Simulation summary

DFT-PBEsol predicts that orthorhombic FeB2 [Pnma] (+2% biaxial strain in the (010) plane, other dimensions held) (remark: without LO-TO splitting) has a highest phonon wavenumber at q = 0 (without LO–TO splitting) of 923 1/cm. DFT-PBE gives AlNbO4 [Cmmm] (+3% uniaxial strain along [001]) (remark: without LO-TO splitting) a highest phonon wavenumber at q = 0 (without LO–TO splitting) of 802 1/cm. DFT (LDA) predicts that cubic ordered Sn0.125Si0.875 [P-43m] (+1% biaxial strain in the (001) plane, other dimensions held) (remark: without LO-TO splitting) has a highest phonon wavenumber at q = 0 (without LO–TO splitting) of 475 1/cm. DFT-PBE predicts that cubic HfCoSi [F-43m] (remark: without LO-TO splitting) has a highest phonon wavenumber at q = 0 (without LO–TO splitting) of 255 1/cm. DFT-PBE predicts that zinc-blende AlP [F-43m] (+2.25% shear strain between [110] and [001]) (remark: without LO-TO splitting) has a highest phonon wavenumber at q = 0 (without LO–TO splitting) of 436 1/cm. In the lab, unstrained AlP (F-43m) shows a zone-centre TO phonon of 54.6 meV (300 K). DFT-PBE gives ZnO (+0.5% uniaxial strain along [0001]) (remark: without LO-TO splitting) a highest phonon wavenumber at q = 0 (without LO–TO splitting) of 510 1/cm. Experimentally, unstrained ZnO (P63mc) has a highest zone-centre phonon of 551.7 cm⁻¹ (single crystal, 10 K, inelastic neutron scattering). DFT-PBE predicts that δ-HfN (at 3 GPa) (remark: without LO-TO splitting) has a highest phonon wavenumber at q = 0 (without LO–TO splitting) of 499 1/cm. DFT-PBEsol gives tetragonal Sc2PCl3 [P4/mmm] (remark: without LO-TO splitting) a highest phonon wavenumber at q = 0 (without LO–TO splitting) of 296 1/cm. DFT-r2SCAN predicts that skutterudite IrSb3 (-2.4% uniaxial strain along [111], other dimensions held) (remark: without LO-TO splitting) has a highest phonon wavenumber at q = 0 (without LO–TO splitting) of 221 1/cm. DFT-PBEsol predicts that hexagonal TaN [P63/mmc] (remark: without LO-TO splitting) has a highest phonon wavenumber at q = 0 (without LO–TO splitting) of 563 1/cm. SevenNet-l3i5 (machine-learned potential) gives Pb2NbSnO6 [P4/mmm] (remark: without LO-TO splitting) a highest phonon wavenumber at q = 0 (without LO–TO splitting) of 599 1/cm. PBE+D3(BJ) gives cubic KNbCl6 [F-43m] (+2.4% biaxial strain in the (001) plane, other dimensions held) (remark: without LO-TO splitting) a highest phonon wavenumber at q = 0 (without LO–TO splitting) of 357 1/cm. PET-MAD-S 1.6 (machine-learned potential) predicts that tetragonal SrCdSi3 [I4mm] (remark: without LO-TO splitting) has a highest phonon wavenumber at q = 0 (without LO–TO splitting) of 338 1/cm. DFT-PBEsol predicts that rhombohedral ordered CoGe0.25Si0.75 [R3] (+0.5% uniaxial strain along [0001]) (remark: without LO-TO splitting) has a highest phonon wavenumber at q = 0 (without LO–TO splitting) of 427 1/cm. DFT-PBEsol gives cubic ordered Si0.125Ge0.875 [P-43m] (remark: without LO-TO splitting) a highest phonon wavenumber at q = 0 (without LO–TO splitting) of 378 1/cm. SevenNet-0 (machine-learned potential) predicts that InGaAlAs3 [P3m1] (+0.75% uniaxial strain along [11-20]) (remark: without LO-TO splitting) has a highest phonon wavenumber at q = 0 (without LO–TO splitting) of 289 1/cm.